DFT results

formula  space group  system  functional  remark  result  experiment
R8 silicon  No. 148  neutral vacancy (site 1 of 2), 32-atom cell, chemical potentials of the pure elements  WC  -  formation energy 2.6 eV  -
ZrTiO4  I-4m2  (100) surface, 3.9 Å film  HSEsol  -  calculated band gap 5.3 eV  bulk ZrTiO4 (alloy, Pbcn): band gap 3.65 eV (diffuse reflectance at room temperature)
H-LaBO3  P21/m  (010) surface, 5.1 Å film  GGA-PBE  -  calculated band gap 3.6 eV  -
Bi2MnTe4  -  tin-for-bismuth substitution in a sheet, x_Sn = 25%  LAK  doubtful: the moment doesn't fit the electron count, so bands are partly filled on this k-mesh  net spin magnetic moment per cell 9.227 μB; largest atomic spin magnetic moment 4.360 μB  -
MoW2S6  -  neutral sulfur monovacancy (next to 2 Mo and 1 W) in a sheet, 27-atom cell, chemical potentials of the pure elements  GGA-PBEsol  -  formation energy 3.0 eV  -
Hf2GeSiO8  C2  neutral O vacancy (next to 1 Ge), 24-atom cell  LDA  -  calculated widest band gap in the vicinity of the Fermi level 3.028 eV; calculated highest occupied to lowest unoccupied eigenvalue gap 3.028 eV  -
Al4SbAs3  P-43m  -  r²SCAN  -  Vickers hardness (empirical model) 6.232 GPa; polycrystalline P-wave velocity 5.689 km s⁻¹; S-wave velocity of the polycrystalline material 3.270 km s⁻¹; elastic Debye temperature θ_D 372.6 K  -
monoclinic CSi4  No. 12  -  GGA-PBEsol  -  minimum distance between any two atoms 1.575 Å  -
Ga4AlP4As  Imm2  -  PBE+D3(BJ)  doubtful: it includes the strain energy of another functional's geometry  formation energy -0.4 eV atom⁻¹  -
orthorhombic AlYPAs  No. 25  tellurium-for-phosphorus substitution, substituted fraction x = 1/8  LDA  doubtful: it includes the strain energy of another functional's geometry  substitution energy 0.1 eV  -
EuSrAsI  R3m  (11-20) surface, 4.5 Å film  HSE06  -  largest atomic spin magnetic moment 6.745 μB  -
orthorhombic ordered Si0.5Sn0.25Ge0.25  No. 25  -  GFN1-xTB (tight binding)  -  isotropic shear modulus μ (Hill approximation) 28.88 GPa; Young's modulus (Voigt–Reuss–Hill average) 77.00 GPa; E_mix (ref. SiGe and SiSn, both Pmma) -97.42 meV atom⁻¹  -
hexagonal-diamond germanium (11-20) surface  No. 194  16.2 Å thick hydrogen-passivated film  PET-OMAD-S (machine-learned potential)  -  surface formation energy with respect to the bulk and H2 molecules 0.329 J/m2  -
cubic calcium fluoride  No. 225  sulfur-for-fluorine substitution, substituted fraction x = 1/16  mBJ  -  net spin magnetic moment per cell 1 μB; largest atomic spin magnetic moment 0.700 μB  -
rhombohedral rubidium hexafluoroarsenate (11-20) surface  No. 148  slab thickness = 7.6 Å  HSE06@PBE  -  calculated band gap 8.2 eV  -
rhombohedral In2Sc2YN5  No. 166  neutral indium on the scandium site, 30-atom cell, chemical potentials of the pure elements  GGA-PBEsol  -  formation energy 4.5 eV  -
rock-salt barium telluride (110) surface  No. 225  slab thickness = 4.9 Å  GGA-PBEsol  -  surface energy per unit area 0.5 J/m2  -
rhombohedral ordered Si0.5Ge0.5  No. 166  -  GGA-PBEsol  -  calculated lowest direct bandgap 0.755 eV  -
monoclinic BaSeS (010) surface  No. 9  slab thickness = 7.4 Å  HSE06@PBE  -  E_vac − E_CBM 2.4 eV  -
monoclinic Ni3CoZrHfSi4  No. 3  -  r²SCAN+rVV10  doubtful: it includes the strain energy of another functional's geometry  E_mix (ref. Hf2CoNi3Si4 and Zr2CoNi3Si4, both C222) 0.392 meV atom⁻¹  -
monoclinic Ni2PtIrSi4  No. 6  neutral nickel monovacancy (site 1 of 2), periodic cell with 32 atoms  r²SCAN  -  DOS near E_F (about ±0.4 eV) 0.254 states/eV per atom  -
orthorhombic PZT 50/50  No. 25  neutral zirconium on the lead site, periodic cell with 30 atoms  r²SCAN  doubtful  net spin magnetic moment per cell 1.901 μB  -
GaBNP  P-6m2  C substituting for N, 1 in 9  PBE+D3(BJ)  -  net spin magnetic moment per cell 0.998 μB; largest atomic spin magnetic moment 0.335 μB  -
tetragonal Cr2BiAgO8  No. 82  -  MACE-MPA-0 (machine-learned potential)  -  V/N 13 A^3/atom  volume 12.94 Å³/atom (diffraction)